Computed values

Crystal; Symmetry; Case; Functional; Volume [Å³ per atom]; measured
tetragonal AlGa4Ir; I4/mcm; -3.6% equibiaxial strain in (001); r²SCAN+rVV10; 15.7; -
Ba6HfZr3O14; Amm2; -; DFT (r2SCAN); 16.0; -
cubic GaCo2Ge; Fm-3m; uniaxially strained by +0.75% along [111]; SCAN; 11.7; -
monoclinic GaScY2N4; C2; -; DFT (r2SCAN); 12.8; -
tetragonal GaRh6Hf; P4/mmm; -; DFT (PBEsol); 14.2; -
trigonal LuCaNaF6; P3; -; DFT (r2SCAN); 11.8; -
triclinic C7H5Br2NO2; P-1; 1 GPa; r²SCAN+D3(BJ); 11.3; C7H5Br2NO2 (P-1) at ambient pressure: volume 12.35 Å³/atom (293 K, diffraction)
MgZn3Se4; P3m1; -; r²SCAN+D4; 23.4; -
Al3NbMo4; P4/mmm; -; DFT (r2SCAN); 15.7; -
Sr3N2; C2/m; -3% uniaxial strain along [100]; PET-OMat-S (machine-learned potential); 22.2; -
orthorhombic Br; Cmce; -; rev-vdW-DF2; 30.8; volume 32.99 Å³/atom (170 K, diffraction)
hexagonal SnTi2; P63/mmc; +1.2% equibiaxial strain in (10-10); hybrid DFT (HSE06); 18.2; unstrained SnTi2 (P63/mmc): volume 17.81 Å³/atom (diffraction)